Relaxed structures from a DFT study of Ni on Sr's site in SrTiO3 (Pm-3m)

They can include metastable forms and reference structures, such as a clean host or a free molecule. Learned potentials proposed many of the starting structures, and made any amorphous part.

A periodic cell (NiO36Sr11Ti12, charge -2), relaxed in r2SCAN with forces of up to 0.11 eV/Å left:
60
Lattice="3.9067 7.8133 3.9067 3.9067 3.9067 -7.8133 -3.9067 7.8133 -3.9067" pbc="T T T"
O 0.052 9.666 -9.611
O 1.982 11.731 -9.558
Sr -0.003 11.724 -7.859
O 1.926 6.253 -7.812
O 2.102 9.617 -7.799
O 1.943 13.872 -7.802
O 2.117 3.948 -5.977
O 0.034 9.832 -5.981
O 2.028 11.736 -6.001
Ti 1.981 5.852 -5.918
O 3.949 6.002 -5.859
Ti -1.981 9.744 -5.859
Ti 1.941 9.75 -5.896
Ti 1.956 13.711 -5.888
O 3.951 13.716 -5.895
O 0.049 5.813 -5.849
O 0.025 13.644 -5.826
O 1.93 7.849 -5.65
O 3.956 9.76 -5.728
O 5.919 11.763 -5.722
O 1.917 15.616 -5.63
O 1.902 2.134 -3.899
O 2.019 5.726 -3.912
O -1.928 5.984 -3.915
Sr -0.003 7.8 -3.919
Sr 3.904 7.807 -3.923
O 6.037 9.368 -3.901
O -1.772 9.663 -3.918
O 1.858 9.937 -3.903
Ni 6.362 11.217 -3.901
Sr -0.01 11.727 -3.94
Sr 3.67 11.746 -3.917
O 1.996 13.55 -3.905
Sr 3.903 15.633 -3.916
O -1.881 11.705 -2.191
O 2.043 7.836 -2.116
O 3.956 9.844 -2.079
O 0.043 13.647 -2.081
O 2.06 15.641 -2.138
Ti -1.986 5.887 -2.01
O 0.037 5.927 -2.017
Ti 1.948 5.851 -1.966
Ti -1.985 9.746 -2.021
Ti 1.949 9.756 -1.951
Ti 5.885 9.756 -1.971
O 0.047 2.014 -1.928
O 0.039 9.733 -1.854
Ti 1.909 13.717 -1.936
O 1.962 3.931 -1.799
O 1.975 11.73 -1.818
Sr 0.033 3.912 -0.021
O 1.911 6.046 -0.009
Sr 0.008 7.818 0.006
Sr 3.906 7.803 0.034
O 2.054 9.634 -0.002
Sr 0.086 11.661 -0.016
Sr 3.913 11.734 -0.024
O 2.039 11.748 1.75
Ti 1.977 5.829 1.971
Ti 2.009 9.768 2.009

A periodic cell (NiO36Sr11Ti12, charge +1, atomic moments summing to 1 μB), relaxed in r2SCAN with forces of up to 0.13 eV/Å left:
60
Lattice="3.9067 7.8133 3.9067 3.9067 3.9067 -7.8133 -3.9067 7.8133 -3.9067" pbc="T T T"
Ti 1.889 9.821 -9.816
Ti 1.881 13.624 -9.79
O 1.988 11.722 -9.69
O 0.066 9.659 -9.613
O 2.171 5.76 -7.816
O 2.104 9.743 -7.801
Sr 0.002 11.709 -7.82
Sr 3.869 11.726 -7.842
O 1.999 13.697 -7.793
O 2.176 3.911 -6.058
O -1.846 7.825 -5.93
O 1.952 7.801 -5.887
O 0.039 9.789 -5.942
Ti 1.913 9.776 -5.923
O 1.981 11.724 -5.88
Ti 1.922 13.658 -5.889
O 1.973 15.649 -5.893
Ti 1.941 5.929 -5.815
O 3.96 5.992 -5.766
Ti -2.014 9.739 -5.814
O 0.03 13.685 -5.832
O 3.978 13.651 -5.84
O 3.967 9.789 -5.73
O 6.024 11.723 -5.659
O 1.953 2.061 -3.938
O 1.996 5.754 -3.933
Sr -0.073 7.831 -3.907
Sr 3.887 7.813 -3.888
O -1.861 9.808 -3.894
O 1.907 9.778 -3.92
O 6.146 9.879 -3.903
Sr -0.015 11.703 -3.933
Sr 3.641 11.725 -3.898
Ni 6.444 11.727 -3.913
O 2.019 13.681 -3.925
Sr 3.886 15.609 -3.902
O 0.044 13.624 -2.104
O 0.062 2.026 -2.039
Ti 1.913 5.841 -1.962
O 0.038 5.886 -2.009
O 2.024 7.81 -2.022
Ti 1.9 9.744 -1.997
O 3.978 9.831 -2.038
O 3.984 13.605 -1.982
O -1.891 3.885 -1.93
O 2.004 3.935 -1.88
O 0.028 9.745 -1.908
Ti 5.859 9.701 -1.892
O -1.89 11.748 -1.915
O 1.97 11.703 -1.932
Ti 1.872 13.709 -1.941
Sr -0.001 3.872 -0.038
O 1.903 5.968 0.027
Sr 3.909 7.788 0.017
O 2.011 9.666 0.01
Sr 0.004 11.743 -0.042
Sr 3.872 11.732 -0.02
O 1.99 13.633 -0.004
Ti 1.936 5.78 1.908
Ti 1.953 9.847 1.882

A periodic cell (NiO78Sr25Ti26, charge +1, atomic moments summing to 0.9 μB), relaxed in r2SCAN:
130
Lattice="11.72 3.9067 0 0 11.72 -3.9067 3.9067 0 11.72" pbc="T T T"
O 5.972 13.694 -3.897
O 1.445 11.742 -2.115
O 7.79 9.647 -2.01
Ti 1.893 9.761 -1.966
O 6.028 11.752 -1.95
O 11.703 13.345 -1.989
Ti 9.839 13.659 -1.979
O 2.113 7.828 -1.926
O 5.714 7.838 -1.939
Ti 5.835 9.806 -1.94
Ti 9.755 9.775 -1.93
O 11.707 9.901 -1.877
O 3.853 10.02 -1.896
O 9.574 11.729 -1.945
O 7.825 13.925 -1.856
O 1.446 1.796 0.019
Sr 7.858 3.874 -0.041
Sr 3.94 3.952 -0.014
O 10.246 5.701 0.018
O 2.033 5.873 0.014
O 5.727 5.868 0.013
Sr 3.895 7.845 0.009
Sr 7.759 7.89 -0.003
Sr 11.715 7.879 0.023
O 5.891 9.786 -0.001
O 9.698 9.794 0.012
O 1.869 9.861 -0.022
Sr 7.806 11.736 0.005
Sr 11.712 11.73 0.02
O 9.834 13.758 -0.024
Sr 3.945 11.712 0.067
Ni 11.711 4.689 0.781
O 3.843 1.749 1.762
O 10.251 3.927 1.792
O 7.854 5.643 1.767
O 7.8 13.593 1.823
O 2.117 3.892 1.906
O 1.828 7.817 1.917
O 6.011 7.799 1.946
O 9.588 7.794 1.903
O 11.715 9.639 1.906
O 3.894 9.663 1.89
O 9.86 11.731 1.943
Ti 2.022 2.025 2.037
Ti 5.917 1.978 1.954
O 5.662 3.908 1.967
Ti 1.942 5.91 1.965
Ti 5.827 5.864 1.965
Ti 9.69 5.935 2.042
Ti 1.937 9.795 1.985
Ti 5.855 9.768 1.994
Ti 9.751 9.82 1.966
O 7.808 9.888 2.009
O 2.017 11.727 2.004
O 5.758 11.722 1.982
Ti 9.743 13.707 1.96
O 11.694 13.755 2.039
O 3.91 6.007 2.066
O 11.707 6.093 2.189
O 2.12 1.889 3.897
O 5.708 1.954 3.904
O 9.584 5.8 3.898
O 6.002 5.854 3.903
Sr 3.896 7.842 3.944
O 5.79 9.731 3.898
O 9.818 9.76 3.898
O 13.592 9.76 3.898
Sr 3.901 11.674 3.927
Sr 7.793 11.726 3.914
Sr 11.714 11.749 3.932
O 13.72 13.63 3.895
O 9.599 13.669 3.92
Sr 3.921 3.947 3.964
Sr 7.763 3.905 3.983
Sr 11.716 3.924 3.967
Sr 7.762 7.868 3.969
Sr 11.707 7.889 3.981
O 11.707 5.807 5.701
O 3.906 5.804 5.781
O 9.814 7.807 5.839
O 13.607 7.804 5.825
O 7.801 9.697 5.792
O 5.942 11.708 5.783
O 11.682 13.595 5.755
Ti 5.842 1.965 5.889
O 5.913 3.904 5.859
O 9.684 3.916 5.907
Ti 5.862 5.893 5.883
Ti 9.767 5.88 5.921
Ti 13.661 5.883 5.926
O 5.802 7.796 5.855
O 3.884 9.754 5.867
Ti 5.801 9.818 5.923
Ti 9.723 9.784 5.877
O 11.704 9.818 5.93
Ti 13.661 9.797 5.87
O 9.667 11.723 5.863
O 13.707 11.7 5.858
Ti 9.76 13.68 5.881
Ti 13.694 13.715 5.905
O 3.892 2.017 6.027
O 7.817 5.916 6.011
O 6.027 1.982 7.827
Sr 3.906 3.945 7.823
Sr 7.797 3.912 7.847
Sr 11.707 3.895 7.831
O 5.757 5.842 7.838
O 9.931 5.894 7.834
O 13.462 5.905 7.82
Sr 3.899 7.806 7.789
Sr 7.802 7.821 7.832
Sr 11.714 7.847 7.841
O 5.948 9.695 7.804
O 13.734 9.73 7.827
O 9.675 9.769 7.817
Sr 7.763 11.694 7.776
Sr 11.709 11.711 7.798
O 13.525 13.609 7.801
O 3.884 1.92 9.425
O 13.546 3.897 9.683
O 7.813 5.757 9.672
Ti 5.799 1.934 9.761
O 9.828 3.919 9.76
Ti 13.744 5.84 9.775
Ti 5.87 5.869 9.787
Ti 9.79 5.878 9.809
O 5.753 3.894 9.853
O 13.754 7.798 9.859
O 7.743 2.025 9.998
O 11.743 5.954 10.004

A periodic cell (NiO36Sr11Ti12, charge -1, atomic moments summing to 1 μB), relaxed in r2SCAN with forces of up to 0.19 eV/Å left:
60
Lattice="3.9067 7.8133 3.9067 3.9067 3.9067 -7.8133 -3.9067 7.8133 -3.9067" pbc="T T T"
O 1.925 11.716 -9.613
Sr 0.013 11.707 -7.87
O 1.978 6.1 -7.843
O 1.925 9.621 -7.832
O 2.025 13.817 -7.827
O 3.935 9.633 -5.963
O 2.083 11.705 -5.992
O 0.016 13.551 -5.975
Ti 1.963 5.83 -5.944
Ti 1.923 9.735 -5.907
O 0.02 9.872 -5.856
Ti 1.946 13.656 -5.892
O 3.928 17.443 -5.938
O 3.937 6.031 -5.805
Ti -1.99 9.72 -5.848
O 3.899 13.773 -5.803
O 1.858 7.796 -5.727
O 5.756 11.732 -5.69
O 1.839 15.625 -5.71
O 2.019 2.147 -3.957
O 1.908 5.64 -3.962
Ni 7.088 11.099 -4.022
Sr 0.013 11.67 -3.973
O -1.756 5.943 -3.921
Sr -0.007 7.801 -3.933
Sr 3.88 7.782 -3.93
O 5.774 9.538 -3.92
O -1.935 9.665 -3.935
O 2.026 9.876 -3.932
Sr 3.846 11.714 -3.923
O 1.825 13.539 -3.899
Sr 3.926 15.624 -3.944
O 6.1 11.71 -2.335
O 2.134 15.638 -2.156
O 2.082 7.797 -2.114
O -1.77 11.722 -2.125
O 3.936 13.512 -2.063
Ti -1.988 5.841 -2.022
Ti 1.95 5.827 -2.005
O 0.017 9.641 -2.023
Ti -2.005 9.69 -2.013
Ti 1.92 9.758 -1.966
O 0.048 5.944 -1.882
Ti 5.835 9.732 -1.946
O 3.922 9.918 -1.907
O 1.811 11.729 -1.858
Ti 1.928 13.7 -1.937
O 1.888 3.902 -1.822
O 0.007 13.913 -1.712
Sr -0.014 3.868 -0.056
O 2.092 5.993 0.003
Sr -0.007 7.794 -0.028
Sr 3.906 7.794 0.024
O 1.895 9.61 -0.021
Sr -0.002 11.68 -0.021
Sr 3.862 11.711 -0.001
O 3.924 9.707 1.828
O 2.06 11.724 1.791
Ti 1.922 5.777 1.89
Ti 1.967 9.725 1.965

A periodic cell (NiO36Sr11Ti12, charge -1, atomic moments summing to 1 μB), relaxed in r2SCAN with forces of up to 0.19 eV/Å left:
60
Lattice="3.9067 7.8133 3.9067 3.9067 3.9067 -7.8133 -3.9067 7.8133 -3.9067" pbc="T T T"
O -0.008 9.826 -9.658
Sr 0.023 11.718 -7.878
O 1.771 13.579 -7.859
O 2.049 9.838 -7.836
O 3.904 5.574 -6.208
O 2.133 7.782 -5.957
O -0.002 9.564 -5.992
O 3.865 13.545 -6.001
O 2.054 15.613 -5.989
Ti 1.985 5.818 -5.915
Ti -1.895 9.787 -5.92
Ti 2.001 9.753 -5.879
Ti 1.971 13.683 -5.863
O -0.021 6.017 -5.779
O 5.661 7.79 -5.799
O 3.894 9.898 -5.8
O 1.798 11.714 -5.795
O 5.736 15.604 -5.787
O 2.13 5.923 -3.963
Ni -3.265 8.492 -3.964
Sr 3.945 15.605 -3.957
Sr 0.043 7.803 -3.928
Sr 3.918 7.845 -3.894
O 1.846 9.681 -3.931
O 5.882 9.806 -3.925
O -1.786 9.891 -3.933
Sr 0.035 11.726 -3.922
Sr 3.922 11.716 -3.917
O 5.64 13.611 -3.935
O 2.019 13.818 -3.9
O 2.102 3.879 -2.096
O 0.022 5.703 -2.071
O -1.783 7.788 -2.06
O 2.079 11.715 -2.083
O -0.023 13.465 -2.063
Ti -1.945 5.89 -1.997
Ti 1.974 5.87 -1.959
O 3.891 9.622 -2.034
Ti 5.906 9.792 -2.012
O 3.895 5.988 -1.859
O 1.806 7.803 -1.911
Ti -1.911 9.811 -1.946
Ti 1.991 9.783 -1.944
Ti 1.952 13.692 -1.912
O -0.01 2.08 -1.848
O -0.013 9.906 -1.847
O 5.661 11.687 -1.835
O 1.692 15.617 -1.69
Sr 0.017 3.949 -0.009
O 1.877 5.751 -0.031
Sr 0.018 7.804 -0.009
Sr 3.918 7.81 0.02
O 5.764 9.607 0.001
O 2.042 9.844 -0.023
Sr 0.025 11.738 0.016
Sr 3.893 11.717 -0.003
O 1.918 13.475 -0.006
O 2.012 7.798 1.793
Ti 2.012 5.906 1.976
Ti 1.999 9.762 1.984

A periodic cell (NiO36Sr11Ti12), relaxed in r2SCAN:
60
Lattice="3.9067 7.8133 3.9067 3.9067 3.9067 -7.8133 -3.9067 7.8133 -3.9067" pbc="T T T"
Ti 1.903 9.836 -9.813
Ti 1.992 13.69 -9.727
O 2 11.671 -9.63
Sr 0.005 11.719 -7.853
Ni 3.901 5.422 -7.805
O 1.915 9.701 -7.797
O 1.93 13.721 -7.821
O 3.9 5.731 -5.944
O 1.919 7.757 -5.856
O 3.887 9.701 -5.855
Ti -1.922 9.752 -5.902
Ti 1.964 9.786 -5.869
O 2.003 11.697 -5.916
O 5.707 11.672 -5.92
O -0.009 13.585 -5.867
Ti 1.894 5.84 -5.82
O -0.017 9.802 -5.796
Ti 5.891 9.839 -5.816
Ti 1.92 13.693 -5.823
O 3.914 13.721 -5.82
O 1.887 15.586 -5.796
O 3.899 17.453 -5.813
O -1.891 5.804 -3.906
O 1.979 5.815 -3.913
Sr -0.04 7.812 -3.901
Sr 3.895 7.827 -3.904
O -2.048 9.558 -3.901
O 5.804 9.648 -3.905
O 1.96 9.769 -3.908
Sr -0.003 11.742 -3.901
Sr 3.919 11.72 -3.905
O 5.948 13.521 -3.9
O 1.927 13.571 -3.912
Sr 3.911 15.629 -3.919
O 2.096 15.563 -2.068
O 0.006 5.875 -1.954
O 1.974 7.789 -1.979
O -0.013 9.728 -1.988
O 3.894 9.744 -1.955
Ti 1.989 9.788 -1.983
Ti 5.884 9.807 -1.994
O -0.009 13.633 -1.989
O 3.919 13.585 -2
O -1.866 3.847 -1.929
O 1.866 3.85 -1.901
Ti 1.943 5.876 -1.937
O 1.921 11.683 -1.92
O 5.799 11.652 -1.86
Ti 1.903 13.719 -1.928
Sr -0.004 4.201 -0.007
O 1.96 5.867 -0.01
Sr -0.005 7.835 -0.01
Sr 3.904 7.813 0.02
O 1.973 9.73 0.014
O 5.822 9.745 0.03
Sr 3.889 11.727 0
Sr -0.006 11.777 -0.005
O 1.939 3.855 1.868
Ti 1.914 9.776 1.915
O 3.904 9.542 2.047

A periodic cell (NiO36Sr11Ti12), relaxed in HSE06 with forces of up to 0.11 eV/Å left:
60
Lattice="3.9067 7.8133 3.9067 3.9067 3.9067 -7.8133 -3.9067 7.8133 -3.9067" pbc="T T T"
Ti 1.878 9.813 -9.827
Ti 1.873 13.626 -9.799
O 2.016 11.722 -9.699
O 0.094 9.654 -9.641
O 2.119 5.774 -7.814
O 2.092 9.755 -7.798
Sr -0.02 11.708 -7.84
Sr 3.877 11.722 -7.831
O 2.003 13.688 -7.794
O 2.175 3.913 -5.955
O 0.092 5.81 -5.869
O -1.838 7.824 -5.921
O 1.973 7.798 -5.892
Ti 5.827 9.721 -5.889
O 0.064 9.781 -5.928
Ti 1.902 9.758 -5.934
O 1.991 11.727 -5.874
Ti 1.908 13.671 -5.898
O 3.982 13.67 -5.853
O 1.985 15.655 -5.896
Ti 1.926 5.885 -5.832
O 3.992 5.992 -5.785
Ti -2.023 9.729 -5.815
O 3.973 9.78 -5.763
O 0.051 13.695 -5.833
O 1.975 2.017 -3.936
O -1.892 5.81 -3.906
O 2.011 5.806 -3.925
Sr -0.053 7.818 -3.916
Sr 3.879 7.816 -3.901
O -1.84 9.818 -3.898
O 1.929 9.765 -3.907
O 6.08 9.864 -3.904
Sr -0.034 11.714 -3.928
Sr 3.601 11.72 -3.901
Ni 6.313 11.727 -3.911
O 2.027 13.689 -3.922
Sr 3.875 15.605 -3.918
O 0.075 13.62 -2.079
O 0.093 2.033 -2.028
Ti 1.906 5.834 -1.961
O 0.064 5.878 -1.996
O 2.025 7.817 -1.991
Ti 1.888 9.745 -1.988
O 3.986 9.815 -2.011
O -1.871 3.877 -1.925
O 2.025 3.936 -1.915
Ti 5.838 9.735 -1.905
O 0.052 9.751 -1.905
O 1.986 11.707 -1.938
O -1.872 11.759 -1.918
Ti 1.86 13.713 -1.937
Sr -0.019 3.868 -0.031
O 1.933 5.926 0.02
Sr 3.883 7.797 0.028
O 2.021 9.705 0.014
Sr -0.023 11.75 -0.032
Sr 3.867 11.72 -0.016
Ti 1.935 9.814 1.896
O 2.121 7.818 2.051

A periodic cell (NiO36Sr11Ti12, charge -1, net moment 1 μB), relaxed in HSE06 with forces of up to 0.14 eV/Å left:
60
Lattice="3.9067 7.8133 3.9067 3.9067 3.9067 -7.8133 -3.9067 7.8133 -3.9067" pbc="T T T"
Ti 1.876 9.804 -9.835
Ti 1.867 13.631 -9.82
O 0.06 9.761 -9.71
O 2.093 5.908 -7.801
O -1.889 9.747 -7.812
O 1.987 9.774 -7.791
Sr -0.027 11.705 -7.842
Sr 3.889 11.714 -7.813
O 2.054 13.668 -7.786
Sr 3.872 15.647 -7.842
O 0.076 5.91 -5.912
Ti 1.924 5.865 -5.872
O 2.065 7.821 -5.854
Ti 1.896 9.745 -5.912
Ti 5.828 9.748 -5.877
Ti 1.903 13.68 -5.9
O 2.064 15.625 -5.852
O 1.987 3.909 -5.795
O 5.822 7.823 -5.841
Ti -2.034 9.723 -5.844
O 0.046 9.697 -5.834
O 3.958 9.865 -5.844
O 1.899 11.725 -5.832
O 3.966 13.586 -5.785
O 5.833 15.621 -5.847
O 3.964 5.865 -5.723
O -1.838 5.812 -3.903
O 1.929 5.899 -3.897
Sr -0.047 7.811 -3.922
Sr 3.884 7.826 -3.918
O 1.996 9.746 -3.886
O 5.919 9.73 -3.89
O -1.914 9.835 -3.903
Sr -0.049 11.713 -3.927
Sr 3.635 11.729 -3.912
Ni 6.386 11.72 -3.902
O 1.95 13.682 -3.897
Sr 3.88 15.613 -3.926
O 0.059 2.087 -2.05
O 2.083 3.919 -1.983
Ti 1.9 5.833 -1.976
O 3.945 5.956 -1.986
O 0.037 9.848 -1.973
Ti 1.883 9.763 -1.966
O 0.048 13.546 -1.981
O 1.981 15.627 -1.989
O 0.046 5.785 -1.911
O -1.802 7.816 -1.911
O 1.913 7.823 -1.907
O 3.967 9.708 -1.921
Ti 5.837 9.748 -1.933
O 2.056 11.717 -1.95
Ti 1.856 13.713 -1.939
Sr -0.025 3.892 -0.028
O 2 5.827 0.012
Sr 3.874 7.807 0.002
O 1.939 9.791 0.015
Sr 3.874 11.723 -0.027
O 2.116 7.815 1.901
Ti 1.929 9.787 1.929

A periodic cell (NiO36Sr11Ti12, charge -2), relaxed in HSE06 with forces of up to 0.10 eV/Å left:
60
Lattice="3.9067 7.8133 3.9067 3.9067 3.9067 -7.8133 -3.9067 7.8133 -3.9067" pbc="T T T"
Ti 1.883 9.794 -9.821
O 0.052 9.778 -9.657
O 1.946 7.818 -9.65
O 1.941 15.631 -9.627
O 2.138 5.783 -7.809
O 2.015 9.851 -7.784
Sr 0.091 11.709 -7.757
Sr 3.866 11.708 -7.825
O 2.051 13.59 -7.773
Sr 3.87 15.663 -7.847
O 2.031 7.817 -5.971
O 2.034 15.63 -5.969
Ti 1.963 5.671 -5.93
Ti -2.014 9.727 -5.935
Ti 1.909 9.685 -5.903
Ti 1.925 13.737 -5.917
O -1.864 7.783 -5.762
O 0.043 9.718 -5.836
O 3.963 9.845 -5.798
O 1.896 11.725 -5.773
O 3.976 13.601 -5.781
O 3.952 5.852 -5.709
O 1.981 3.904 -5.193
Ni 6.207 11.738 -4.12
Sr -0.051 11.715 -3.957
Sr -0.043 7.79 -3.948
Sr 3.878 7.825 -3.943
O 1.974 9.655 -3.882
O -1.918 9.911 -3.874
O 6.014 9.875 -3.895
Sr 3.528 11.726 -3.929
O 1.972 13.775 -3.89
Sr 3.879 15.602 -3.945
O 1.939 6.101 -3.844
O 2.002 17.35 -3.847
O 2.057 3.911 -2.071
O 0.046 2.057 -2.048
Ti 1.911 5.85 -2.032
O 3.94 5.935 -1.958
O -1.813 7.811 -1.96
Ti -2.035 9.727 -2.041
O 0.031 9.804 -1.958
O 3.99 9.816 -1.979
Ti 5.882 9.954 -2.026
O 1.963 11.717 -2.023
O 0.04 13.588 -2.023
O 4.003 13.606 -2.016
O 0.039 5.815 -1.922
Ti 1.874 9.764 -1.948
Ti 1.852 13.727 -1.949
O 1.966 7.843 -1.753
Sr 3.94 7.84 -0.075
Sr -0.023 3.872 -0.048
O 1.962 5.688 0.017
O 1.95 9.925 0
Sr 3.824 11.726 0
O 2.031 13.549 0.015
O 2.074 7.816 1.691
Ti 1.93 5.853 1.879
Ti 1.95 9.744 1.922

A periodic cell (NiO36Sr11Ti12, charge -2), relaxed in HSE06 with forces of up to 0.13 eV/Å left:
60
Lattice="3.9067 7.8133 3.9067 3.9067 3.9067 -7.8133 -3.9067 7.8133 -3.9067" pbc="T T T"
Ti 1.883 9.792 -9.819
Ti 1.874 13.629 -9.837
O 1.933 7.825 -9.691
O 0.058 9.748 -9.673
O 2.1 5.839 -7.866
O 2.001 9.882 -7.794
Sr -0.016 11.701 -7.848
Sr 3.886 11.718 -7.816
O 2.029 13.607 -7.777
O 0.026 5.911 -5.862
Ti 1.949 5.872 -5.855
O 2.061 7.881 -5.946
Ti 1.912 9.734 -5.903
Ti -2.024 9.752 -5.872
Ti 1.91 13.679 -5.903
Ti 5.847 13.681 -5.858
O 2.061 15.597 -5.896
O 1.971 3.843 -5.792
O -1.93 7.82 -5.831
O 5.822 7.813 -5.787
O 0.04 9.71 -5.837
O 3.961 9.878 -5.81
O 1.893 11.739 -5.764
O 3.965 13.585 -5.806
O 3.966 5.875 -5.717
Ni 6.388 11.675 -3.971
O -1.876 5.767 -3.889
Sr -0.068 7.817 -3.923
Sr 3.892 7.84 -3.928
O 1.982 9.698 -3.873
O 5.956 9.72 -3.892
O -1.917 9.88 -3.896
Sr -0.04 11.716 -3.933
Sr 3.636 11.742 -3.897
O 1.976 13.733 -3.883
Sr 3.88 15.607 -3.922
O 2.01 17.497 -3.89
O 1.935 5.955 -3.84
O 0.058 2.098 -2.063
O 2.083 3.908 -2.016
Ti 1.901 5.852 -1.997
O 3.936 5.953 -1.951
O -1.807 7.826 -1.965
O 0.026 9.841 -1.958
Ti 1.886 9.764 -1.953
O 2.037 11.712 -1.988
O 0.043 13.547 -2.01
O 0.033 5.785 -1.917
O 3.958 9.692 -1.934
Ti 5.85 9.773 -1.949
Ti 1.884 13.729 -1.945
O 1.911 7.823 -1.819
Sr -0.026 3.886 -0.045
O 1.968 5.748 0.026
Sr 3.896 7.815 -0.008
O 1.951 9.867 0.005
Sr -0.026 11.743 -0.035
Sr 3.865 11.73 -0.039
O 2.112 7.811 1.816
Ti 1.941 5.832 1.916

A periodic cell (NiO36Sr11Ti12, net moment 2 μB), relaxed in HSE06 with forces of up to 0.13 eV/Å left:
60
Lattice="3.9067 7.8133 3.9067 3.9067 3.9067 -7.8133 -3.9067 7.8133 -3.9067" pbc="T T T"
Ti 1.876 13.627 -9.809
O 0.081 9.672 -9.656
O 1.993 11.724 -9.655
O 2.089 5.901 -7.806
O 2.07 9.702 -7.787
Sr -0.04 11.709 -7.848
O 1.991 13.744 -7.787
O 2.101 3.911 -6.012
O -1.821 7.828 -5.964
O 0.083 5.813 -5.865
Ti 1.913 5.905 -5.851
Ti 5.814 9.705 -5.888
O 0.064 9.818 -5.916
Ti 1.907 9.77 -5.929
O 2.041 11.727 -5.914
Ti 1.91 13.657 -5.895
O 3.97 13.724 -5.854
O 3.983 5.971 -5.8
O 1.947 7.808 -5.798
Ti -2.027 9.727 -5.83
O 3.968 9.728 -5.765
O 0.049 13.65 -5.828
O 1.95 15.643 -5.808
O 5.902 11.727 -5.695
O 1.969 2.065 -3.935
O 2.01 5.758 -3.921
O -1.893 5.871 -3.904
Sr -0.05 7.817 -3.925
Sr 3.875 7.801 -3.903
O 6.053 9.742 -3.903
O -1.842 9.762 -3.9
O 1.934 9.827 -3.894
Sr -0.022 11.712 -3.93
Sr 3.719 11.721 -3.908
Ni 6.656 11.718 -3.921
O 2.028 13.63 -3.91
Sr 3.883 15.621 -3.925
O 0.065 13.675 -2.056
O 0.074 1.967 -1.997
O -1.854 3.891 -1.999
Ti 1.9 5.835 -1.971
Ti -2.024 5.904 -2.029
O 0.059 5.906 -1.988
O 2.041 7.815 -2.034
Ti 1.894 9.751 -2.002
O 3.975 9.82 -2.004
O -1.858 11.745 -1.991
Ti 1.868 13.699 -1.962
O 1.979 3.933 -1.861
O 0.053 9.733 -1.905
Ti 5.825 9.717 -1.917
O 1.98 11.713 -1.883
Sr -0.026 3.881 -0.039
O 1.937 5.969 0.023
Sr -0.023 7.81 -0.03
Sr 3.866 7.796 0.014
O 2.017 9.667 0.024
Sr -0.028 11.739 -0.041
Sr 3.873 11.723 -0.014
Ti 1.919 9.826 1.899

A periodic cell (NiO36Sr11Ti12, charge +1, net moment 1 μB), relaxed in DD-RSH-CAM with forces of up to 0.19 eV/Å left:
60
Lattice="3.9067 7.8133 3.9067 3.9067 3.9067 -7.8133 -3.9067 7.8133 -3.9067" pbc="T T T"
O 1.629 11.804 -10.021
Ti 2.023 13.758 -9.643
O 1.845 9.86 -7.87
O 2.245 5.771 -7.832
Sr 0.029 7.829 -7.816
Sr 3.908 7.896 -7.758
O -1.832 9.812 -7.84
Sr 0.038 11.766 -7.759
O 2.065 13.634 -7.817
Ni 3.828 4.613 -7.098
O 2.222 3.885 -5.978
Ti -1.921 9.759 -5.989
O -1.826 7.778 -5.943
O 1.818 7.804 -5.912
O 3.867 9.69 -5.937
O 2.001 11.71 -5.851
O 5.76 11.694 -5.906
O 1.859 15.6 -5.861
O 3.9 17.357 -5.936
Ti 1.892 5.957 -5.755
Ti 1.998 9.828 -5.805
Ti 2.042 13.713 -5.774
O 3.866 6.022 -5.683
O -0.06 9.839 -5.733
O 3.921 13.736 -5.74
Sr 0.002 3.898 -3.887
O 1.815 5.798 -3.916
Sr -0.027 7.843 -3.863
O -2.28 9.568 -3.854
O 2.02 9.739 -3.932
O 5.769 9.675 -3.945
Sr 3.968 11.731 -3.878
Sr 0.064 11.771 -3.905
O 1.881 13.65 -3.933
Sr 3.926 7.853 -3.842
O -0.056 9.658 -2.067
O 3.947 13.545 -2.087
O 3.861 5.77 -2.033
O 2.033 7.791 -1.976
Ti 5.992 9.795 -2.03
O -1.882 11.696 -2.044
O 1.866 11.68 -1.998
O 0 13.679 -1.961
O -1.841 3.905 -1.919
Ti -1.925 5.791 -1.948
Ti 1.996 5.904 -1.886
O -0.06 6.012 -1.888
Ti 2.026 9.817 -1.918
O 3.913 9.869 -1.896
Ti 1.935 13.726 -1.89
O 1.827 3.835 -1.842
O 1.988 5.878 -0.017
Sr 3.956 7.806 -0.021
O 1.849 9.762 -0.028
Sr 0.093 11.717 0.018
O 2.076 13.577 -0.048
Sr 0.065 7.815 0.057
O 3.901 9.685 1.712
Ti 2.036 5.911 2.003
Ti 2.089 9.697 1.992
